Volume: calculated and measured

### C3H6N8O (P21/c)
| source | value | notes |
|---|---|---|
| PET-OMat-S+D3(BJ) (machine-learned potential) | 9.753 Å³/atom | calculated |
| r2SCAN+rVV10 | 9.19 Å³/atom | calculated |
| rVV10 | 9.499 Å³/atom | calculated |
| expt. | 9.62 Å³/atom | 116 K, diffraction |

### Gd2O2Se (P-3m1)
| source | value | notes |
|---|---|---|
| DFT-r2SCAN | 18.04 Å³/atom | calculated |
| DFT-HSE06 | 18.04 Å³/atom | calculated |
| DFT-PBEsol | 17.51 Å³/atom | calculated |
| expt. | 17.81 Å³/atom | diffraction |

### HgBr (I4/mmm)
| source | value | notes |
|---|---|---|
| SevenNet-0+D3(BJ) (machine-learned potential) | 30.55 Å³/atom | calculated |
| DFT (LDA) | 27.66 Å³/atom | calculated |
| rev-vdW-DF2 | 30.57 Å³/atom | calculated |
| expt. | 30.00 Å³/atom | diffraction |

### orthorhombic CaTa2O6
| source | value | notes |
|---|---|---|
| PBE0 | 12.44 Å³/atom | calculated |
| DFT-HSE06 | 12.44 Å³/atom | calculated |
| DFT-r2SCAN | 12.4 Å³/atom | calculated |
| expt. | 12.41 Å³/atom | diffraction |